First-principles data

[rev-vdW-DF2] WS2, 2D slab, two stacked monolayers, same orientation, sulfur over hollow sites (remark: doubtful): conduction band minimum below the vacuum level = 4.07 eV
[PBE+D3(BJ)] In2GaSe4, 2D slab, 2L, parallel, top-layer Se over bottom-layer In (remark: doubtful): work function = 4.14 eV
[DFT (LDA)] WSe2, 2D slab, bilayer, 180° twist, Se on top of Se: conduction band minimum below the vacuum level = 3.92 eV
[DFT (r2SCAN)] TaMoW6 (R-3m), 1/1 superlattice: volume per atom = 16.1 Å^3/atom
[PET-MAD-S 1.6+D3(BJ) (machine-learned potential)] Sc4AlGaN6 (Pmmn), 2 + 2 superlattice: bulk modulus = 212 GPa
[PBE+D3(BJ)] ZrCl4 (P2/c): mean separation ⟨d⟩ between zirconium and its 6 closest neighbors = 2.497 Å
[HSE06@PBE] InGaSSe, sheet: theoretical lowest direct band-gap energy E_dir = 2.764 eV
[PBE+D3(BJ)] ZrSSe, 2D slab, two monolayers stacked with a 180° twist, sulfur above zirconium: binding energy per unit area between the two layers = 0.382 J/m2
[DFT-PBE] zincblende SiGe (F-43m), 1/1 superlattice: volume per atom = 21.9 Å^3/atom
[PBE+D3(BJ)] BiSbSTe2, 2D slab: ΔHf = -0.19 eV atom⁻¹
[MACE-MPA-0 (machine-learned potential)] Pd2NiPtGe4 (Pm), 1/1 superlattice: volume per atom = 15.9 Å^3/atom
[DFT (r2SCAN)] Ta3Sb (Pm-3n): theoretical bandgap = 0.00 eV; vs experiment: band gap 0 eV (A15, a metal, no gap)
[SevenNet-l3i5 (machine-learned potential)] KLiNb2O6 (R3) (remark: doubtful: the cell is unstable against strain in DFT): elastic stiffness constant C11 = 96.16 GPa, elastic stiffness constant C12 = 29.51 GPa, elastic stiffness constant C13 = 21.97 GPa, elastic stiffness constant C33 = 159.0 GPa, elastic stiffness constant C44 = -106.1 GPa
[DFT (r2SCAN)] Zn4TeSSe2 (P3m1), 1 + 1 superlattice: crystal density = 5.149 g/cc, average nearest-neighbour interatomic distance = 2.435 Å, lattice parameter a = 4.035 Å, lattice parameter c = 13.25 Å, mean separation ⟨d⟩ between sulfur and its 4 closest neighbors = 2.404 Å, mean separation ⟨d⟩ between tellurium and its 4 closest neighbors = 2.580 Å
[PBEsol+SOC] LuZr (P-6m2), 1 + 1 superlattice: DOS within ~0.4 eV of EF = 1.311 states/eV per atom
[HSE06@PBE] Ga2TeSe, 2D slab, 2L, parallel, top-layer Te over bottom-layer Se (remark: doubtful): IP = 5.81 eV
[PBEsol+D3(BJ)] InS, 2D slab: IP = 6.30 eV
[DFT-PBEsol] ZrTiGe2 (Pmma): lattice parameter a = 7.587 Å, unit cell dimension b = 3.820 Å, lattice parameter c = 4.737 Å, crystal density = 6.879 g/cc, average nearest-neighbour interatomic distance = 2.694 Å, mean separation ⟨d⟩ between zirconium and its 12 closest neighbors = 2.924 Å
[DFT-PBE] SnPbZrRuO6 (R3m), 2 + 2 superlattice: DOS within ~0.4 eV of EF = 0.323 states/eV per atom, largest atomic spin magnetic moment = 1.413 μ_B
[DFT-PBEsol] Be4CuMg (F-43m) (remark: doubtful: it includes the strain energy of another functional's geometry): ΔHf = -0.02 eV atom⁻¹
[PET-OMat-S (machine-learned potential)] Cd2MgZnTe4 (P2221), 2/2 superlattice: ΔHf = -0.57 eV atom⁻¹
[DFT (LDA)] CaF2-type NiSi2: volume per atom = 12.8 Å^3/atom; vs experiment: volume 13.17 Å³/atom (diffraction)
[HSE06+D3(BJ)] Bi2S3, 2D slab: theoretical bandgap = 1.76 eV
[PET-OMat-S (machine-learned potential)] HfSiC2 (P63mc): ΔHf = -0.07 eV atom⁻¹
[DFT (LDA)] ReMoSSeTe2 (P3m1), 1/1 superlattice: DOS within ~0.4 eV of EF = 0.467 states/eV per atom
[DFT (LDA)] HCdOCl (P63mc) (remark: doubtful): directionally averaged hole effective mass (harmonic mean) = 1.544 mₑ
[rev-vdW-DF2] WMoSeSTe2 (P3m1), 2/2 superlattice: volume per atom = 22.0 Å^3/atom
[DFT (r2SCAN)] Cs2AgAuO2 (C2/m), 1 + 1 superlattice (remark: doubtful): directionally averaged hole effective mass (harmonic mean) = 0.633 mₑ
[PBE+D3(BJ)] CdHgZn2S4 (P3m1), 1/1 superlattice: volume per atom = 22.4 Å^3/atom
[hybrid DFT (HSE06)] ScBiSe2Te, 2D slab (remark: doubtful): IP = 6.60 eV
[DFT (LDA)] MnCoAs2P2 (P2/m), 1/1 superlattice: DOS within ~0.4 eV of EF = 0.482 states/eV per atom, spin polarization P close to the Fermi level = -27.63 %, largest atomic spin magnetic moment = 0.491 μ_B
[MACE-MPA-0 (machine-learned potential)] TiAu (P-3m1), 4/4 superlattice: volume per atom = 17.7 Å^3/atom; vs experiment: TiAu (Pm-3m): volume 17.23 Å³/atom (diffraction)